- In2MgPb in P63/mmc: PBEsol (remark: doubtful: the k-mesh, or the interpolation on it, may be too coarse) DOS near E_F (about ±0.2 eV) 0.408 states/eV per atom
- Pb2GeSiO8 in P-4m2, tetragonal, using the Sn2GeSiO8 cell parameters: PBEsol average nearest-neighbor distance 1.687 angstrom, average of the 4 shortest interatomic distances from the Pb site 1.945 angstrom
- wurtzite BN: PET-OMat-S (machine-learned potential) lowest optical-branch frequency at the BZ center (negative for an imaginary mode) 457.3 cm-1
- orthorhombic ZnSb in Pbca: PBEsol density 6.526 g/cm³, average nearest-neighbor distance 2.638 angstrom, a 6.155 angstrom, unit-cell parameter b 7.674 angstrom, unit-cell edge length c 8.064 angstrom, average of the 5 shortest interatomic distances from the Sb site 2.738 angstrom [experimental value: density = 6.384 g/cm³ (orthorhombic, specific gravity), a = 6.205, b = 7.746, c = 8.103 Å (orthorhombic ZnSb, 300 K, powder XRD, on the paper's own axes)]
- La2ZnPbSi2 in Imm2: MACE-MPA-0 (machine-learned potential) (remark: doubtful: it relaxed to a cell whose proportions differ from the given one's by over 8%) lowest optical-branch frequency at the BZ center (negative for an imaginary mode) -33.46 cm-1
- Si5C7 in Cm, monoclinic, biaxially strained by -1% in the (010) plane: r²SCAN+D3(BJ) DOS near E_F (about ±0.4 eV) 0.083 states/eV per atom
- rutile-type VF2: PBE (remark: without LO-TO splitting) ω_max(Γ) 455 cm-1
- A-type Sc2O3: r2SCAN (remark: doubtful: it includes the strain energy of another functional's geometry) energy relative to the R-3c phase 91.81 meV atom⁻¹
- SnC2Si9 in P3, trigonal, biaxially strained by +2% in the (0001) plane, cell otherwise fixed: HSE06@PBE theoretical direct band gap 1.811 eV
- VCl3, sheet, +1.5% biaxial strain in its plane: PBEsol average nearest-neighbor distance 2.358 angstrom, geometric thickness (center to center of the outermost atoms) 2.694 angstrom, shortest Cl–neighbor distance in the first coordination shell 2.358 angstrom, maximum first-shell bond length around chlorine 2.358 angstrom
- TiTaC2 in Imma, orthorhombic: RPBE (remark: doubtful: it includes the strain energy of another functional's geometry) ΔE relative to the R-3m configuration -4.580 meV atom⁻¹
- CuIn2 in Amm2, orthorhombic: LDA DOS near E_F (about ±0.2 eV) 0.384 states/eV per atom
- PbGe2C in R3m, rhombohedral, using the SnGe2C cell parameters: PBEsol average nearest-neighbor distance 2.147 angstrom, average of the 3 shortest interatomic distances from the Pb site 2.298 angstrom
- ZnMn2O4 in I41/amd: PBEsol net magnetic moment μ 0.00 μ_B/atom
- BaPbNb2O6 in P4mm, tetragonal: MACE-MPA-0 (machine-learned potential) lowest optical-branch frequency at the BZ center (negative for an imaginary mode) 34.69 cm-1
- Ni3Pd3Al2 in R3m, rhombohedral, at a pressure of 20 GPa: SevenNet-0 (machine-learned potential) average volume per atom 12.1 Å³ per atom